DFT results

With DFT (r2SCAN), we obtain for ordered LaGe0.5Si0.5 (Pmc2_1) a volume of 26.4 Å³/atom. With DFT (r2SCAN), we obtain for CdSnCl6 (R-3) an E_f of -1.18 eV per atom. With hybrid DFT (HSE06), we obtain for ordered SrZn0.75Hg0.25As (P1) a calculated band gap of 0.73 eV. With DFT (r2SCAN), we obtain for Rb2Na2HfTe4 (C222) an average ε∞ of 3.779 and a mean long-wavelength refractive index of 1.944. With DFT-PBEsol, we obtain for MgNb2O5 (Cmcm) a volume of 14.1 Å³/atom. Calculations on silver indium disulfide (AgInS2) (Pmn2_1) with r²SCAN+D3(BJ)-ATM yield a volume of 24.6 Å³/atom. Experiment gives AgInS2 (R-3m) a volume of 19.76 Å³/atom (diffraction). With DFT-PBEsol, we obtain for ordered Mg0.5Zn0.5Se0.75S0.25 (C2) an E_f of -0.97 eV per atom. With hybrid DFT (HSE06), we obtain for NbCoNiAl (F-43m) (-1% [111] uniaxial strain) (remark: doubtful) a strain energy per atom of 1.348 meV/atom and an applied uniaxial stress (σ > 0 for tension) of -3.255 GPa. Calculations on CsNa2RhCl6 (R-3) (under 6 GPa pressure) with MN12-SX yield a calculated band gap of 4.25 eV. Calculations on NaYSSe (R3m) with TPSS yield a volume of 24.3 Å³/atom. Calculations on CrIr5 (Cmmm) with DFT (LDA) (remark: doubtful: it includes the strain energy of another functional's geometry) yield an E_f of -0.11 eV per atom. Calculations on TiNbSi2 (Immm) with AM05 yield a calculated band gap of 0.00 eV. Calculations on anatase-type TaNO (+1.5% biaxial strain parallel to (001), zero out-of-plane strain) with TASK yield a calculated band gap of 2.38 eV. Experiment gives unstrained TaNO (P21/c) a band gap of 2.4 eV (powder, metal-loaded photocatalyst). Calculations on ordered Na0.8Li0.2I (Immm) with PET-OMat-S (machine-learned potential) yield a volume of 33.4 Å³/atom. With hybrid DFT (HSE06), we obtain for CaAgBi (P63mc) a calculated smallest valence-to-conduction band gap at the same k-point of 0.209 eV. With r²SCAN+SOC, we obtain for MoGaAs (P4/nmm) a volume of 15.7 Å³/atom. Calculations on Mo2Si (I4/mcm) with HISS yield a calculated band gap of 0.00 eV. With r²SCAN+D3(BJ), we obtain for Rb2HfCl2I4 (C2/m) an E_f of -1.86 eV per atom. Calculations on Sc2Co3Ga (R-3m) with DFT (LDA) yield a DOS within ~0.2 eV of EF of 1.129 states/eV per atom. With DFT-PBEsol, we obtain for RbLi2PBr6 (R-3) (remark: without LO-TO splitting) a highest-frequency Γ mode without LO–TO splitting of 349 cm^-1. With DFT (LDA), we obtain for Nb6RhAu (Pm-3) a bulk modulus B of 221 GPa. With EAM (force field), we obtain for WTi2Pt (P4/mmm) a bulk modulus B of 197 GPa. Calculations on Ru6Ge2Si (P-6) with DFT-PBEsol (remark: without LO-TO splitting) yield a highest-frequency Γ mode without LO–TO splitting of 425 cm^-1. With DFT-PBEsol, we obtain for Cu2Ge (Fm-3m) (remark: without LO-TO splitting) a highest-frequency Γ mode without LO–TO splitting of 230 cm^-1.